DFT results

Ag₂GePbSr (C2) was studied in r2SCAN+rVV10, where its DOS near EF (about ±0.4 eV) equals 0.286 states/eV per atom.
Within r2SCAN, BaMg (Pmma) is found to have a DOS near EF (about ±0.4 eV) of 0.949 states/eV per atom.
Within r2SCAN+D3(BJ), MoNb₃S₈ (R3m) is found to have a DOS near EF (about ±0.4 eV) of 0.593 states/eV per atom and a Γ-point frequency of the computational cell's topmost phonon branch of 399.9 cm^-1.
Fe₃GaSi₂ (P6/mmm) (+0.8% (0001) biaxial strain) was studied in LDA, where its DOS near EF (about ±0.4 eV) equals 0.604 states/eV per atom and its largest local magnetic moment (spin contribution) equals 1.450 Bohr magnetons.
FeS₆Sc₅ (P3̄1m) was studied in HSE06 (remark: not the ground state), where its DOS near EF (about ±0.4 eV) equals 0.321 states/eV per atom, its spin polarisation of the electronic states near the Fermi level equals -11.24 % and its largest local magnetic moment (spin contribution) equals 2.900 Bohr magnetons.
Au₄Ba₂CdMgZn₂ (C222) was studied in r2SCAN, where its DOS near EF (about ±0.4 eV) equals 0.433 states/eV per atom, its Voigt–Reuss–Hill shear modulus equals 16.18 GPa, its Young's modulus E in the Hill approximation equals 44.35 GPa, its Γ-point frequency of the computational cell's topmost phonon branch equals 243.1 cm^-1, its energy relative to the composition-weighted average of BaMgAu₂Zn and BaCdAu₂Zn in their I4̄m2 forms equals -3.113 meV per atom and its Poisson's ratio νH in the Hill approximation equals 0.370.
Within r2SCAN, Al₆As₂N₃P (P31m) is found to have a DOS near EF (about ±0.4 eV) of 0.065 states/eV per atom.
CaLaRu₂Sn₂ (P4mm) was studied in PBEsol, where its DOS near EF (about ±0.4 eV) equals 0.601 states/eV per atom.
Within r2SCAN, In₂La₃Zn (P4/mmm) is found to have a DOS near EF (about ±0.4 eV) of 0.764 states/eV per atom.
Within r2SCAN, Cr₂NiPdPt₄ (I4/mmm) is found to have a DOS near EF (about ±0.4 eV) of 0.983 states/eV per atom, a spin polarisation of the electronic states near the Fermi level of 28.06 %, a Γ-point frequency of the computational cell's topmost phonon branch of 248.6 cm^-1, a largest local magnetic moment (spin contribution) of 3.155 Bohr magnetons and an energy relative to the composition-weighted average of CrPt₂Ni and CrPt₂Pd in their P4/mmm forms of 9.097 meV per atom.
Within r2SCAN, B₇NSb₆ (I4̄m2) is found to have a DOS near EF (about ±0.4 eV) of 0.058 states/eV per atom.
Within r2SCAN, CoPt (Pmma) (remark: not the ground state) is found to have a DOS near EF (about ±0.4 eV) of 0.834 states/eV per atom, a Γ-point frequency of the computational cell's topmost phonon branch of 239.1 cm^-1 and a largest local magnetic moment (spin contribution) of 2.199 Bohr magnetons. Experimentally, CoPt (P4/mmm) has an ordered moment of 1.7 μB (for Co, on a powder).
Within r2SCAN, C₃Ge₄Si₃Sn₂ (Cm) is found to have a DOS near EF (about ±0.4 eV) of 0.146 states/eV per atom, a Γ-point frequency of the computational cell's topmost phonon branch of 614.0 cm^-1 and an energy relative to the composition-weighted average of Ge₂SiC and Sn₂SiC in their P3m1 forms of 12.11 meV per atom.
Al₃MoTi₂ (P2/m) was studied in LDA, where its DOS near EF (about ±0.4 eV) equals 0.638 states/eV per atom.
Cd2SnGeAs4 (I-42m) was studied in WC, where its DOS near EF (about ±0.4 eV) equals 0.185 states/eV per atom.
Within r2SCAN, AgMo₄ (P1̄) is found to have a DOS near EF (about ±0.4 eV) of 0.873 states/eV per atom.